compound; symmetry; functional; result; lab value
YBi3S6; P21/m; r2SCAN+rVV10; "electric field gradient Vzz at Y 1.81 ×10²¹ V/m²; quadrupole asymmetry parameter for yttrium 0.71"; -
Sc3InAl; Cmcm; r2SCAN meta-GGA; "Al 3p PDOS per atom integrated over occupied states 2.4; mean energy of the filled aluminum 3p states measured from the Fermi level -2.46 eV"; -
NdPt2Ge2; P4/nmm; r2SCAN meta-GGA; "position of the reflectivity dip 500 nm; reflectivity at the dip 36 %"; -
Sr3Pt8Sn; R3m; r2SCAN meta-GGA; "plasma frequency 3.46 eV; √⟨v_F²⟩ 4.00 ×10⁵ m/s; product of resistivity and mean free path 17.6 ×10⁻¹⁶ Ω m²; minimum plasma energy ħω_p 3.17 eV; Drude plasma energy (maximum over directions) 3.60 eV; figure of merit ρλ along the optimal transport axis 16.3 ×10⁻¹⁶ Ω m²"; -
LaAs3; C2/m; r2SCAN meta-GGA; electronic density of states at the Fermi level N(EF) 0.31 per eV per atom; -
Nb4Mn2Si5; Ibam; r2SCAN meta-GGA; ρλ product along the least favorable axis 80.6 ×10⁻¹⁶ Ω m²; -
Cd4BeSe5; I-4; r2SCAN+rVV10; compression modulus 58 GPa; -
magnesium hexafluorostannate; R-3; r2SCAN + SOC; "VB spin splitting 0.00 meV; spin-splitting parameter α of the valence band 0.00 eV Å; conduction-band spin splitting Δc 0.00 meV; k-linear conduction-band spin-splitting coefficient 0.00 eV Å"; -
K3La3SnS8; R-3m; r2SCAN+rVV10; "electron effective mass for density of states calculations 0.49 m₀; effective density of states at the conduction band edge at 300 K 8.7e+18 cm⁻³; energy separation to the next conduction band 1.94 eV; effective mass of holes 2.1 m₀; density of states effective mass of holes 4.1 m₀; effective valence band density of states (300 K) 2.1e+20 cm⁻³"; -
TaMn3Ni12; P4/mmm; r2SCAN meta-GGA; "Ta 5d PDOS per atom integrated over occupied states 4.1; mean energy of the filled tantalum 5d states measured from the Fermi level -3.72 eV; Mn 3d PDOS per atom integrated over occupied states 5.7; mean energy of the filled manganese 3d states measured from the Fermi level -2.63 eV; Ni 3d PDOS per atom integrated over occupied states 8.8; mean energy of the filled nickel 3d states measured from the Fermi level -2.21 eV"; -
Mg4MnTe4Se; I-4; r2SCAN+rVV10; unsigned on-site spin magnetic moment (Mn, w/ SOC) 4.39 Bohr magnetons; -
Ag2Ni2PtO6; C2/m; r2SCAN+U; "magnetization 0.18 T; P(EF) 100 %"; -
Cs2(PF6)I; R-3m; r2SCAN meta-GGA; "first-neighbor distance r(P–F) 1.62 Å; first-neighbor distance r(Cs–F) 3.19 Å; first-neighbor distance r(Cs–I) 3.92 Å"; -
AgPb4O4Cl; P4/n; r2SCAN + SOC; "VB spin splitting 0.00 meV; spin-splitting parameter α of the valence band 0.00 eV Å; conduction-band spin splitting Δc 0.00 meV; k-linear conduction-band spin-splitting coefficient 0.00 eV Å"; -
Li2Mn3AlO8; C2/m; HSE06 hybrid DFT; magnitude of the largest Mn magnetic moment within atomic spheres 3.36 Bohr magnetons; -
CdBi2; I4122; r2SCAN+rVV10; "plasma frequency 0.96 eV; √⟨v_F²⟩ 3.93 ×10⁵ m/s; product of resistivity and mean free path 258 ×10⁻¹⁶ Ω m²; minimum plasma energy ħω_p 0.90 eV; Drude plasma energy (maximum over directions) 1.09 eV; figure of merit ρλ along the optimal transport axis 243 ×10⁻¹⁶ Ω m²"; -
Li3U2HfS6; C2/m; r2SCAN meta-GGA; unsigned on-site spin magnetic moment (U, w/ SOC) 2.23 Bohr magnetons; -
Sr2AuZn4Ge3; P-4m2; r2SCAN meta-GGA; compression modulus 68 GPa; -
Li5Cr2N5; P-1; r2SCAN meta-GGA; "Cr 3d PDOS per atom integrated over occupied states 4.3; mean energy of the filled chromium 3d states measured from the Fermi level -4.34 eV; N 2p PDOS per atom integrated over occupied states 4.3; mean energy of the filled nitrogen 2p states measured from the Fermi level -3.97 eV"; -
manganese tetrafluoride; Cmce; r2SCAN+U+rVV10; "average Bader volume of Mn 6.3 Å3; average Bader volume of F 12.4 Å3"; -
C4H4ILiO5; P21/c; r2SCAN+rVV10; mean atomic volume 12.1 Å^3/atom; volume 12.97 Å³/atom (295 K, diffraction)
Ra2PuN3; Cmcm; r2SCAN meta-GGA; spacing between the uppermost valence band and the next one of like spin 0.08 eV; -
Hf2CoAs2; P63/mmc; r2SCAN meta-GGA; cobalt site moment 0.83 Bohr magnetons; -
TiNiIrZn; F-43m; r2SCAN meta-GGA; "orbital-resolved DOS at EF for Ti 3d (eV⁻¹ per Ti atom) 0.78; orbital-resolved DOS at EF for Ni 3d (eV⁻¹ per Ni atom) 0.92; orbital-resolved DOS at EF for Ir 5d (eV⁻¹ per Ir atom) 0.45; orbital-resolved DOS at EF for Zn 3d (eV⁻¹ per Zn atom) 0.013"; -